First-principles data

formula	symmetry	case	experiment	theory	remark	result
wurtzite ZnTe	P63mc	at 2 GPa	ZnTe (P63mc) at ambient pressure: volume = 27.59 Å³/atom (diffraction)	WC	-	volume 27.0 Å³ per atom
hexagonal LaCl3	P63/m	-	formation enthalpy = -1100 kJ/mol (298 K)	MACE-MPA-0 (machine-learned potential)	-	energy of formation -2.57 eV per atom
ordered Sc0.75Al0.25N	P4/mmm	-	-	SevenNet-0 (machine-learned potential)	-	volume 10.8 Å³ per atom
NaNbSe2	P63/mmc	(0001) biaxial strain, ε∥ = +2.4%, ε⊥ = 0	-	GGA-PBEsol	-	mean electron mass 0.56 electron masses
ordered GaSe0.25S0.75	P3m1	-	-	GW (G0W0@PBEsol)	-	computed band gap 2.19 eV
maricite-type sodium manganese orthophosphate	-	biaxially strained by -0.5% in the (100) plane	-	GGA-PBEsol	not the ground state	net moment 0.71 μB per atom
CN5V5Zr	P3m1	lattice fixed to that of ZrNb5CN5	-	r²SCAN	-	mean distance to the nearest neighbour 2.181 Å; mean distance from the V site to its 6 nearest neighbours 2.201 Å
W2MoO9	Cmmm	+1.12% shear strain between [001] and [100]	-	GGA-PBEsol	-	mean distance to the nearest neighbour 1.898 Å; shortest distance from O to its first shell of neighbours 1.895 Å; longest distance from O to its first shell of neighbours 1.904 Å
CMgSeSn	R3m	uniaxial strain ε = -1.6% along [11-20]	-	rSCAN	-	energy relative to the unstrained cell 1.442 meV/atom; uniaxial stress, positive in tension -1.364 GPa
Fe3Mn3Sn2	P-6m2	-	-	GGA-PBEsol	-	net moment 1.38 μB per atom
Ti3VSi2Ge2	Pmmm	at 8 GPa	-	PET-OMAD-S (machine-learned potential)	-	volume 13.7 Å³ per atom
CuTaS3	Pnma	+1.2% biaxial strain in the (001) plane	unstrained CuTaS3 (Pnma): volume = 19.80 Å³/atom (diffraction)	GGA-PBEsol	-	volume 19.3 Å³ per atom
AgGa2Li	Fm-3m	-	-	vdW-DF2	without LO-TO splitting	top optical phonon 164 cm⁻¹
PdBr2	-	sheet, on the lattice of NiBr2	-	HSE	-	computed band gap 0.00 eV
GeSi2	I-4m2	-	-	HSE	-	computed band gap 1.13 eV
Ni3Bi4O6F6	I-43m	-	-	PBE+U	-	net moment 0.10 μB per atom